tetragonal FeCo$_2$Ir$_2$ZnGa$_2$ (space group P4/mmm, #123), SL with (m, n) = (2, 2) | DFT (r2SCAN) | B$_0$ 209 GPa
hexagonal HfZr$_6$In (space group P-6m2, #187) | PET-OMat-S (machine-learned potential) | B$_0$ 92 GPa
monoclinic FeCoNiPt (space group Pm, #6), SL with (m, n) = (2, 2) | PET-OMat-S (machine-learned potential) | B$_0$ 136 GPa
tetragonal Cu$_2$AuGaS$_4$ (space group I-42m, #121) | MACE-MPA-0 (machine-learned potential) | B$_0$ 74 GPa
AlB2-type YB2 (space group P6/mmm) | HSE12s | B$_0$ 173 GPa
trigonal HfNbSeSTe$_2$ (space group P3m1, #156), SL with (m, n) = (1, 1) | r²SCAN+rVV10 | B$_0$ 33 GPa
orthorhombic ordered Rb$_{0.5}$K$_{0.5}$NbO$_3$ (space group Amm2, #38), SL with (m, n) = (1, 1) | SevenNet-l3i5 (machine-learned potential) | B$_0$ 93 GPa
orthorhombic ordered MoSi$_{0.5}$Ge$_{1.5}$ (space group Amm2, #38) | DFT (r2SCAN) | B$_0$ 186 GPa
tetragonal ordered AlSb$_{0.5}$As$_{0.5}$ (space group P-42$_1$m, #113), SL with (m, n) = (2, 2) | DFT-PBEsol | B$_0$ 57 GPa
sphalerite-type cadmium selenide | DFT-PBEsol | B$_0$ 53 GPa; vs observed: CdSe (wurtzite, P63mc): bulk modulus 53 GPa
B2 Mo$_{0.5}$W$_{0.5}$ (space group Pm-3m, #221), SL with (m, n) = (1, 1) | EAM (force field) | B$_0$ 295 GPa
hexagonal Ti$_2$AlO (space group P6$_3$/mmc, #194) | SevenNet-0 (machine-learned potential) | B$_0$ 137 GPa